Computed values

Fe3(HPO4)2(OH)5·H2O in P1 / r2SCAN+U+rVV10 / E$_{form}$: -1.6 eV atom⁻¹
cubic TaOsGe in F-43m, No. 216 / r²SCAN / magnetic moment per atom: 0.0 μ_B/atom
trigonal CaAlGeH in P3m1, No. 156, gap: HSE06, wavelength: 589, thickness: 500 / r2SCAN+rVV10 / theoretical Kane energy at the minimum direct band gap: 1.82 eV
LiNiFeO3 in Pm / r2SCAN+U / atomic volume: 9 Å³/atom
monoclinic Sr$_{2}$NbMoO$_{6}$ in P2$_{1}$/c, No. 14 / r²SCAN / noncollinear (NCL) energy gain ΔE vs. the lowest collinear (CL) state: 0.0 meV per magnetic atom / non-collinear energy gain ΔE at fixed cell and atomic positions: 0.0 meV per magnetic atom / energy lowering from the most stable planar or collinear to a non-coplanar spin structure: 0.0 meV per magnetic atom / stabilization energy of the most stable spin configuration found, collinear or not, relative to the trial's own configuration: 10.4 meV per magnetic atom / net magnetization per magnetic atom after relaxation of the spin directions: 0.00 Bohr magnetons / magnetization allowing for noncollinear spins: 0.00 T
Li2CrO3 in C2/c, double counting: following, kelvin: 600 / PBEsol+DMFT at 600 K, paramagnetic / paramagnetic bandgap E$_{g}$ calculated with DMFT: 1.2 eV / largest long-lived local moment of the paramagnet along a single axis from dynamical mean-field theory: 1.9 Bohr magnetons / largest DMFT instantaneous on-site magnetic moment (z component): 2.31 Bohr magnetons
Yb2Ni12P7 in P-6 / r²SCAN / atomic volume: 12 Å³/atom [measured: volume = 12.36 Å³/atom (diffraction)]
tetragonal UPdPt$_{2}$ in P4/mmm, No. 123 / r2SCAN+rVV10 / ρ$_{calc}$: 17.36 g cm⁻³ / energy above the convex hull of competing phases: -3 meV atom⁻¹ / energy of cohesion: 6.47 eV atom⁻¹ / density of states at the Fermi level: 0.95 per eV per atom
zircon-type ScPO$_{4}$ / diffusion Monte Carlo on cohesion (with LDA's fixed nodes) / cohesive energy E$_{coh}$ from diffusion quantum Monte Carlo: 6.33 eV atom⁻¹
tetragonal Rb$_{2}$CuFeCl$_{6}$ in I4/mmm, No. 139 / HSE06 / theoretical smallest valence-to-conduction band separation at the same k-point: 1.76 eV / ρ$_{calc}$: 3.30 g cm⁻³
monoclinic Cu$_{3}$Be$_{2}$B$_{2}$S$_{7}$ in C2, No. 5, non-spin-polarized / PBE / G: 53 GPa / modulus of elasticity: 135 GPa
orthorhombic CeGdAl$_{2}$O$_{6}$ in Pmc2$_{1}$, No. 26 / PBE / E$_{form}$: -3.2 eV atom⁻¹
tetragonal BaMnZnP$_{2}$ in P4/nmm, No. 129 / r²SCAN / atomic volume: 21 Å³/atom
rhombohedral Li$_{8}$Al in R-3, No. 148 / PBE / E$_{form}$: 0.0 eV atom⁻¹
KLa2NbO6 in C2/m / HSE06 / magnetic moment per atom: 0.0 μ_B/atom
monoclinic CaCd$_{2}$Fe(SO$_{4}$)$_{4}$ in Pm, No. 6 / r²SCAN (remark: the magnetic order is undecided) / magnetic moment per atom: 0.2 μ_B/atom